Calculated properties

[PET-OMAD-S (machine-learned potential)] Sc2PC2 in I4/mmm: cell volume per atom = 12.3 Å^3/atom
[r²SCAN] alpha-GeTe in R3m, -1.6% biaxial strain in the (0001) plane: cell volume per atom = 27.5 Å^3/atom [experiment: unstrained GeTe (Fm-3m): volume 27.27 Å³/atom (diffraction)]
[GW (G0W0@PBE)] naquite (FeSi) (remark: doubtful: the step to a band edge, which was taken from another method's bands, may not hold here): calculated minimum direct band gap = 0.192 eV [experiment: smallest direct gap 0.07 eV (cubic FeSi (B20), single crystal, 7 K, spectroscopic ellipsometry)]
[r²SCAN] TiAg3 in P4/mmm: in-plane ρ_0 × λ (⊥ c) = 8.240 10⁻¹⁶ Ω m², ρλ along the c-axis = 12.96 10⁻¹⁶ Ω m²
[PBEsol] WC-type TaC (remark: doubtful): resistivity ρ at 300 K = 71.1 μΩ-cm [experiment: TaC (NaCl type, Fm-3m): resistivity 30 μΩ cm]
[PBEsol] NbVC2 in P-6m2 (remark: without LO-TO splitting): maximum zone-center phonon frequency (no LO-TO splitting) = 773 cm⁻¹
[PBEsol] cubic CdS in F-43m: orientationally averaged effective hole mass (harmonic average) = 0.264 m_e, G_H = 17.50 GPa, aggregate Young's modulus Y (VRH) = 47.94 GPa, stiffness matrix element C11 = 74.14 GPa, stiffness matrix element C12 = 54.88 GPa [experiment: CdS (P63mc): shear modulus 15 GPa; CdS (hexagonal, P63mc): Young's modulus 42 GPa (polycrystal, 293 K); CdS (phase not stated): hole mass 0.8 m_e (weighted average)]
[HSE06@PBE] AlGaPSb in P3m1: calculated band-gap energy = 0.84 eV
[PET-OMAD-S (machine-learned potential)] ordered GaSb0.25P0.75 in P-43m: longitudinal wave velocity of the polycrystalline aggregate = 5.155 km/s, v_t (polycrystal) = 2.956 km/s, θ_D from the mean sound velocity = 348.9 K
[PBEsol] ordered Mg0.5Zn0.5F2 in I4_1md: bulk modulus = 107 GPa
[PET-OMAD-S (machine-learned potential)] AlIn2N3 in P-3m1: cell volume per atom = 11.1 Å^3/atom
[PBEsol] NiHfGe in F-43m, under biaxial strain of -3.6% in the (001) plane: calculated minimum direct band gap = 0.975 eV